Calculated properties

In the lab, AgBr (Fm-3m) shows a formation enthalpy of -100.37 kJ/mol (298 K). We ran HSEsol on rock-salt AgBr [Fm-3m] and found that its formation energy per atom is -0.45 eV/atom. Experiment gives TiCl2 (P-3m1) a = 3.561, c = 5.875 Å. When CdI2-type TiCl2 is calculated with r²SCAN+D4, the lattice parameter a is 3.591 angstrom and the c is 5.972 angstrom. We ran DFT-LDA on MnGeAs2 [I-42d] and found that its lattice parameter a is 5.643 angstrom and its c is 10.778 angstrom. As measured, CrN (Fm-3m) has a C11 of 540 GPa (film, X-ray diffraction strain analysis of a polycrystalline coating). When rock-salt CrN is calculated with rev-vdW-DF2 (remark: in the listed cell's axes, as a mean over any domains of the calculated Pmmn structure), the stiffness matrix element C11 is 572 GPa, the stiffness matrix element C12 is 109 GPa, the stiffness matrix element C13 is 109 GPa, the stiffness matrix element C33 is 572 GPa, the stiffness matrix element C44 is 119 GPa and the stiffness matrix element C66 is 119 GPa. As measured, HoMnO3 (P63cm) has a volume of 12.43 Å³/atom (diffraction). When hexagonal HoMnO3 [P63cm, #185] is calculated with vdW-DF2, the average volume per atom is 13.1 Å3/atom. In experiments on BP (F-43m), the zone-centre TO phonon is 799 cm⁻¹ (zincblende, 298 K, Raman scattering). We ran BEEF-vdW on zinc-blende BP [F-43m] and found that its zone-center transverse-optic mode frequency ωTO is 803 cm⁻¹. Measurements on CuSbS2 (Pnma) find a smallest direct gap of 1.45 eV (powder, diffuse reflectance). We ran HSE06, corrected for spin-orbit coupling on chalcostibite CuSbS2 and found that its calculated min. direct gap is 1.66 eV. In the lab, CuCl2 (C2/m) shows a formation enthalpy of -220.1 kJ/mol (298 K). We ran r²SCAN+D4 on tolbachite (CuCl2) [C2/m] and found that its formation energy per atom is -0.78 eV/atom. When Ni2TiAl [Fm-3m, #225] is calculated with B3LYP, the spin moment of nickel is 0.18 Bohr magnetons. In experiments on SrAl2O4 (P21), the formation enthalpy is -2340.5 kJ/mol (298 K). We ran MS2 on α-SrAl2O4 and found that its formation energy per atom is -3.14 eV/atom. In experiments on V2AlC (P63/mmc), the formation enthalpy is -188 kJ/mol (give or take 0.037, at 298 K, from a reaction's equilibrium temperature). We ran MS2 on V2AlC MAX phase and found that its formation energy per atom is -0.53 eV/atom. In experiments on CdIn2S4 (Fd-3m), the volume is 22.48 Å³/atom (diffraction). When CdIn2S4 [Fd-3m, #227] is calculated with r²SCAN0, the average volume per atom is 22.9 Å3/atom. We ran rVV10 on Cs2Ba3(P2O7)2 [P212121, #19] and found that its formation energy per atom is -2.73 eV/atom. As measured, TiOBr (Pmmn) has a band gap of 1.65 eV. When TiOBr [Pmmn, #59] (on the r2SCAN+U+rVV10 structure) is calculated with hybrid DFT (HSE06), the calculated Eg is 2.20 eV. When Ca4LaO(BO3)3 [Cm, #8] is calculated with LAK, the calculated Eg is 4.89 eV. In the lab, Ag (Fm-3m) shows a longitudinal speed of sound of 3.646 km/s (298 K, quasi-isotropic), a transverse speed of sound of 1590 m/s (from measured elastic properties) and a Debye temperature of 215 K (fcc). We ran BEEF-vdW on fcc Ag and found that its longitudinal sound velocity is 3.32 km/s, its transverse sound velocity vt is 1.57 km/s and its θ_Debye is 196 K.